Calculated properties

rhombohedral MoCrCSi (space group R3m, rhombohedral) by DFT-PBEsol → heat of formation -0.18 eV per atom
Mg2AsBr (space group R3m), at 6 GPa by DFT-PBE (remark: without LO-TO splitting) → highest phonon wavenumber at q = 0 (without LO–TO splitting) 367 cm-1
hexagonal ordered W0.25Mo0.75S2 (space group P-6m2, hexagonal), -0.8% equibiaxial strain in (0001) by rVV10 → V/N 18.3 A^3/atom
trigonal ordered Cs0.5Li1.5S (space group P-3m1, trigonal), +2% biaxial (0001) strain at constant perpendicular cell length by DFT (r2SCAN) (remark: doubtful) → harmonic mean of the directional hole effective masses 2.803 mₑ
orthorhombic Ba2ZrTiO6 (barium zirconium titanium oxide) (space group Pmm2, orthorhombic), under 6 GPa pressure by hybrid DFT (HSE06) → calculated energy gap 3.92 eV; vs measured: Ba2ZrTiO6 (alloy, Pm-3m) at ambient pressure: band gap = 3.3 eV (diffuse reflectance)
orthorhombic Ta3Ru2Rh2Co5 intermetallic (space group Pmm2, orthorhombic), +1.5% equibiaxial strain in (001) by DFT-PBE → V/N 13.5 A^3/atom
fluorite-type cobalt disilicide, under 3 GPa pressure by PET-OMat-S (machine-learned potential) (remark: without LO-TO splitting) → highest phonon wavenumber at q = 0 (without LO–TO splitting) 351 cm-1
tetragonal Fe2Pd intermetallic (space group I4/mmm, tetragonal) by MACE-MPA-0 (machine-learned potential) (remark: without LO-TO splitting) → highest phonon wavenumber at q = 0 (without LO–TO splitting) 219 cm-1
rhombohedral AuLi5Cl6 (gold lithium chloride) (space group R3, rhombohedral), uniaxial strain ∥ [0001]: +2.4%, transverse dimensions constant by PBE0@PBE → calculated energy gap 4.78 eV
TiS2, sheet, on the lattice of SnS2 by LDA (VWN) → calculated minimum vertical band gap 0.551 eV
Ta3TiC4 (space group Pm-3m) by DFT-PBEsol → heat of formation -0.79 eV per atom
tetragonal BiSe3 (bismuth selenide) (space group P4/mmm, tetragonal) by PBE+D4 → heat of formation 0.17 eV per atom